Simulation summary

tantalum molybdenum carbide Ta5MoC6 (C2/m, #12) by DFT-LDA (remark: doubtful: it includes the strain energy of another functional's geometry) → ΔH_f -0.56 eV/atom
Al4P3As (I-42m, #121), -0.5% equibiaxial strain in (001) by GFN1-xTB (tight binding) → energy relative to the unstrained structure 0.329 meV per atom, mean in-plane normal stress in the tension-positive convention -0.502 GPa
Ru-Co compound Ru3Co (Pmm2, #25) by GGA-PBEsol → mean density of states in a window of roughly ±0.2 eV centred on E_F 1.026 states/eV per atom, Fermi velocity averaged over the Fermi surface 3.810 10⁵ m/s, spin polarization P close to the Fermi level 2.87 %, maximum local spin moment 0.382 μB
α-quartz SiO2 (P3221, #154) by GGA-PBEsol → lowest ω_opt(Γ) (< 0 if imaginary) 121.6 cm-1, orientationally averaged electronic relative permittivity ε_r,∞ 2.481 [experiment: electronic permittivity = 2.4 (α-quartz)]
Fe-Pd compound Fe2Pd3 (I4/mmm, #139) by PET-OMat-S (machine-learned potential) → lowest ω_opt(Γ) (< 0 if imaginary) 96.65 cm-1
Ta5TiC3N3 (Imm2, #44) by GGA-PBEsol → volume 11.5 A^3/atom
strontium indium niobium oxide Sr2InNbO6 (Amm2, #38) by GGA-PBE → volume 14.4 A^3/atom [experiment: Sr2InNbO6 (P21/c): volume = 13.35 Å³/atom (diffraction)]
zinc-blende CuCl, uniaxial [001] strain of -2% by GLLB-SC → calculated bandgap 2.56 eV [experiment: unstrained CuCl (F-43m): band gap = 3.4 eV (direct)]